First-principles data

With GGA-PBEsol, we obtain for Co5Ni3Ag2 in Amm2 (on the lattice of Co5Ni3Cu2) a magnetic moment per atom of 1.0 Bohr magnetons per atom. With GGA-PBEsol, we obtain for LiCuN in Pmn2_1 a theoretical density of 4.516 g/cm³, a nearest-neighbor distance averaged over all atoms of 1.931 Å, a lattice parameter along the a axis of 2.920 Å, a b-axis length of 4.549 Å, a cell length c of 4.677 Å and an average Cu-site bond length (3 nearest neighbors) of 1.914 Å. Calculations on CoFeBi2O8 in Cmmm (at 3 GPa) with LDA+U yield a magnetic moment per atom of 0.7 Bohr magnetons per atom. Calculations on La3TiAl2O9 in P-3m1 with OFR2 yield a near-Fermi-level density of states (DOS, window half-width ≈ 0.4 eV) of 0.303 states/eV per atom, a spin polarization P close to the Fermi level of 63.11 % and a maximum site-projected spin moment of 0.650 Bohr magnetons. Calculations on NiCuAl in Imma with EAM (force field) yield a volume of 14 Å^3/atom. Calculations on ordered PdCoSi0.75Ge0.25 in Pm with PET-OMat-S (machine-learned potential) (remark: without LO-TO splitting) yield a highest-frequency Γ mode without LO–TO splitting of 371 cm^-1. With r2SCAN+rVV10, we obtain for Ni5PdSi3 in Amm2 a volume of 11 Å^3/atom. With r2SCAN+D3(BJ), we obtain for PdSe2 in Pa-3 a speed of sound (shear waves, polycrystal) of 1.580 km/s and a Debye temperature ΘD from the average sound velocity of 196.9 K. Calculations on RuCo6Ni in P4/mmm with LDA (VWN) yield a near-Fermi-level density of states (DOS, window half-width ≈ 0.2 eV) of 1.558 states/eV per atom, a spin polarization P close to the Fermi level of -21.47 % and a maximum site-projected spin moment of 1.638 Bohr magnetons. Calculations on MoPd5Si4 in P4/mmm with r²SCAN yield a frequency of the lowest Γ-point optical mode (negative values denote imaginary frequencies) of 32.04 cm^-1. Calculations on Lu2O in P-3m1 with GGA-PBEsol yield an elastic constant C13 of 67.89 GPa, an elastic constant C33 of 164.8 GPa, an elastic constant C44 of 46.16 GPa, a νH of 0.273, a longitudinal sound speed in the polycrystalline material of 3.875 km/s and a speed of sound (shear waves, polycrystal) of 2.165 km/s. With SevenNet-l3i5 (machine-learned potential), we obtain for Fe5B2Pb in I4/mcm a volume of 13 Å^3/atom. With LDA, we obtain for MgZn4STe4 in I-4m2 (+4.5% uniaxial strain along [110], other dimensions held) a hole effective mass (harmonic mean over directions) of 0.217 m₀. Calculations on Ag2HfTeO6 in R3 with r²SCAN (remark: doubtful) yield a hole effective mass (harmonic mean over directions) of 2.403 m₀. Calculations on MnFePtNi in Pmmm with LDA yield a magnetic moment per atom of 0.0 Bohr magnetons per atom. Calculations on Hg2Zn5Te7 in I-4m2 with MACE-MPA-0+D3(BJ) (machine-learned potential) yield an E_form of -0.3 eV per atom. With PBEsol+U, we obtain for AgTlCoCl4 in I-4 (spins up-up-down) a maximum site-projected spin moment of 2.540 Bohr magnetons and a ΔE with respect to the parallel-spin start of 0.312 meV per Co atom. With rVV10, we obtain for XeC2O4F2 in C2/m (at 6 GPa) a volume of 13 Å^3/atom. With LDA, we obtain for YLuAl2O6 in P-3m1 an electron effective mass of 0.38 m₀. As measured, GaTe0.5Se0.5 (alloy, monoclinic, C2/m) has a band gap of 1.8 eV (nanostructure, photoluminescence). With HSE12s, we obtain for ordered GaTe0.5Se0.5 in P-3m1 (at 2 GPa) a calculated Eg of 1.1 eV. With rVV10, we obtain for VOI in P2/c a volume of 20 Å^3/atom. Calculations on La2NiZnO6 in R-3 with GGA-PBEsol yield an electron effective mass of 1.78 m₀. Calculations on VFeCoGa in F-43m with PBEsol+DMFT yield a largest lasting magnetic moment of any d shell in the paramagnetic regime of 0.564 Bohr magnetons, a max. instantaneous d moment of 1.779 Bohr magnetons and a quasiparticle mass enhancement 1/Z of 1.783. As measured, PdGa5 (I4/mcm) has a band gap of 0 eV (a metal, no gap). With GGA-PBEsol, we obtain for PdGa5 in I4/mcm a calculated Eg of 0.0 eV. With HSE, we obtain for Pd3In2Sn3 in R-3m (at 10 GPa) a calculated Eg of 0.0 eV. With r2SCAN+D3(BJ)-ATM, we obtain for C10H6S2 in P-1 an electron effective mass of 1.49 m₀. Calculations on demicheleite-(Br) (BiSBr) in Pnma (+3.6% biaxial strain in the (010) plane) with r2SCAN+D3(BJ) yield a strain energy per atom of 7.485 meV/atom and a half-trace of the in-plane stress tensor (compression negative) of 1.154 GPa. Calculations on MgHgS2 in P21/m with r2SCAN+rVV10 yield a theoretical density of 4.804 g/cm³, a nearest-neighbor distance averaged over all atoms of 2.430 Å, a lattice parameter along the a axis of 6.184 Å, a b-axis length of 4.057 Å, a cell length c of 7.979 Å and a conventional-cell β of 93.37 °. With GGA-PBEsol, we obtain for Cs2SrClI3 in Immm (remark: doubtful) a hole effective mass (harmonic mean over directions) of 1.651 m₀. With GGA-PBEsol, we obtain for AuCuCoSn in Ama2 an E_form of 0.0 eV per atom. Experiment gives unstrained Al2SiO5 (kyanite, P-1) a band gap of 9.4 eV (300 K, normal-incidence specular reflectance). With mBJ, we obtain for kyanite (Al2SiO5) in P-1 (-1.2% biaxial strain in the (100) plane) a calculated lowest direct band-gap energy E_dir of 7.932 eV. Calculations on TaCoNi2Al4 in P4/mmm with GGA-PBEsol yield a lattice parameter along the a axis of 3.952 Å, a cell length c of 6.631 Å, a theoretical density of 7.458 g/cm³ and a nearest-neighbor distance averaged over all atoms of 2.528 Å.